Calculated properties

[SCAN] ordered Mg0.75Zn0.25O [Pm-3m, cubic], -0.8% isotropic strain within the (001) plane: cell volume per atom = 9.2 Å³/atom
[PET-MAD-S 1.6 (machine-learned potential)] 3C-carborundum [F-43m, cubic], -0.5% isotropic strain within the (001) plane: cell volume per atom = 10.3 Å³/atom [measured: unstrained SiC (F-43m): volume = 10.35 Å³/atom (diffraction)]